First-principles data

* PbFCl-type SrFCl: HSE06@PBE calculated smallest direct gap 7.389 eV
* Fe5Co4Ni (P4/mmm): DFT-LDA density of states within about 0.2 eV of the Fermi level 1.082 states/eV per atom, spin polarisation near the Fermi level -68.24 %, largest spin moment on one atom 2.636 μB
* Tl2LiFeF6 (P-3m1): PBE+U elastic constant C11 38.85 GPa, elastic constant C12 20.41 GPa, elastic constant C13 9.53 GPa, elastic constant C33 69.36 GPa, elastic constant C44 -4.76 GPa, largest spin moment on one atom 4.263 μB
* wurtzite HgSe: DFT (PBEsol) (remark: without LO-TO splitting) highest zone-center phonon 176 cm⁻¹; vs experiment: HgSe (F-43m): highest zone-centre phonon 133 cm⁻¹ (90 K, Raman scattering)
* Sb2S3, two-dimensional (2D) nanosheet, +2% biaxial strain in its plane: DFT (PBE) energy relative to the unstrained cell 2.517 meV/atom, mean in-plane stress, positive in tension 0.893 N/m
* TiO (P6_3/mmc): r2SCAN meta-GGA (remark: doubtful) density of states within about 0.2 eV of the Fermi level 0.117 states/eV per atom
* Ta2MoVC4 (R-3m): revPBE (remark: doubtful: it includes the strain energy of another functional's geometry) formation energy -0.4 eV per atom
* orthorhombic NaBF4: DFT (PBEsol) (remark: doubtful) hole mass (harmonic mean over directions) 6.618 m_e
* Sc2FeBiO6 (R3): DFT (PBEsol) magnetic moment 0.5 μB per atom
* KAu2BN2 (I4/mmm): rSCAN density of states within about 0.2 eV of the Fermi level 0.306 states/eV per atom
* corundum-type Mg4Ta2O9 (P-3c1), +1.2% biaxial strain in the (11-20) plane: DFT (PBEsol) electron effective mass 1.20 electron masses
* TaMnPb2Si2 (C2/m): r2SCAN meta-GGA magnetic moment 0.6 μB per atom
* K6MnSe4 (P63mc), no spin: DFT (PBE) (remark: doubtful: it includes the strain energy of another functional's geometry) energy relative to the ferromagnetic start 3180 meV per Mn atom
* Sc2Mn2N3Cl3 (P-6m2): DFT-LDA magnetic moment 0.7 μB per atom
* ZrTiSi2 (Pmmm), at 2 GPa: r2SCAN meta-GGA calculated band gap 0.0 eV
* In3GaSe4 (I-42m): DFT (PBEsol) lowest optical phonon at the zone centre (negative if imaginary) -26.87 cm⁻¹
* CdZn3O4 (P3m1): DFT (PBE) lattice constant a 3.356 Å, lattice constant c 11.05 Å, density 5.741 g/cm³, mean distance to the nearest neighbour 2.018 Å
* W6Cr7 (R-3m), +1.5% biaxial strain in the (0001) plane, other dimensions held: DFT (PBE) energy relative to the unstrained cell 12.26 meV/atom, mean in-plane stress, positive in tension 9.226 GPa
* SnSSe (C2/m): PBEsol+D3 (remark: doubtful: it includes the strain energy of another functional's geometry) formation energy -0.4 eV per atom
* InGaNSb (R3m): DFT (PBE) volume 22 Å³ per atom
* WNbS4, sheet: PW91 density of states within about 0.2 eV of the Fermi level 0.461 states/eV per atom
* Ni4GeSi (P-6m2), at 2.5 GPa: DFT (PBEsol) volume 11 Å³ per atom
* 4H-SiC, at 3 GPa: GFN1-xTB (tight binding) volume 11 Å³ per atom; vs experiment: SiC (R3m) at ambient pressure: volume 10.36 Å³/atom (diffraction)
* Ni4ZnO5 (Immm), +3% biaxial strain in the (001) plane: DFT (PBE) largest spin moment on one atom 1.564 μB, mean in-plane stress, positive in tension 7.359 GPa